DFT results

Task: estimate the r²SCAN+rVV10 result for Hf6N in P-31m.
Answer: volume per atom 19.4 Å^3/atom

Q: What does DFT-r2SCAN give for YMoN2 in P-1?
A: The volume per atom is 12.0 Å^3/atom.

Task: estimate the DFT-r2SCAN result for Lu11Y12PdO24(O2)12 in Cm.
Answer: volume per atom 12.5 Å^3/atom

Task: estimate the DFT-r2SCAN result for Cs2HfF6 in P-3m1.
Answer: volume per atom 19.5 Å^3/atom
When it is measured, the volume is 19.65 Å³/atom (diffraction).

Task: estimate the r²SCAN+U result for zinc metavanadate in P-1.
Answer: volume per atom 11.2 Å^3/atom
When ZnV2O6 (C2) is measured, the volume is 11.07 Å³/atom (diffraction).

Task: estimate the DFT-r2SCAN result for Mg4Ir7Ge6 in Im-3m.
Answer: volume per atom 15.6 Å^3/atom

Task: estimate the DFT-PBEsol result for Cu2SnSe2S in Cmc21.
Answer: volume per atom 21.7 Å^3/atom

Task: estimate the DFT-r2SCAN result for DyFe2Al2B in P4/mmm.
Answer: volume per atom 14.6 Å^3/atom

Q: What does DFT-r2SCAN give for W2Be in I4/mcm (no spin)?
A: The volume per atom is 13.0 Å^3/atom.

Q: What does r²SCANh give for Ag8Zn16B8O31Se in Cm?
A: The volume per atom is 10.6 Å^3/atom.

Q: What does DFT-r2SCAN give for Hf2ZrC2 in R-3m?
A: The volume per atom is 15.2 Å^3/atom.

Task: estimate the DFT-r2SCAN result for BiMg2N3 in C2/m (non-spin-polarized).
Answer: volume per atom 11.6 Å^3/atom

Q: What does DFT-r2SCAN give for GaMoN2 in P63mc?
A: The volume per atom is 10.8 Å^3/atom.

Task: estimate the r²SCAN+rVV10 result for Ni3Bi2S2 in C2/m.
Answer: volume per atom 18.0 Å^3/atom
Experiment gives it a volume of 18.28 Å³/atom (diffraction).

Q: What does DFT-r2SCAN give for Ti47CrIn16 in Cm?
A: The volume per atom is 18.3 Å^3/atom.

Task: estimate the HSE06+D3 result for CuMg2GaSe4 in I-42m.
Answer: volume per atom 23.2 Å^3/atom

Q: What does rev-vdW-DF2 give for SrSnO2 in Pmmn?
A: The volume per atom is 20.9 Å^3/atom.

Q: What does r²SCAN+rVV10 give for Pa2VS6 in C2/m?
A: The volume per atom is 20.2 Å^3/atom.

Q: What does DFT-HSE06 give for Hg3SeS2 in Cc?
A: The volume per atom is 27.1 Å^3/atom.

Task: estimate the r²SCAN+rVV10 result for silicon.
Answer: volume per atom 20.1 Å^3/atom
Experimentally, it has a volume of 20.02 Å³/atom (298 K, diffraction).

Q: What does r²SCAN+rVV10 give for ZnAlSbTe in Pmn21?
A: The volume per atom is 28.7 Å^3/atom.

Task: estimate the DFT-HSE06 result for Sr2ScSbO6 in P21/c.
Answer: volume per atom 13.0 Å^3/atom

Task: estimate the DFT-r2SCAN result for V2CdC in P63/mmc.
Answer: volume per atom 13.2 Å^3/atom

Q: What does DFT-r2SCAN give for Sc2Ta2C3 in R-3m?
A: The volume per atom is 13.5 Å^3/atom.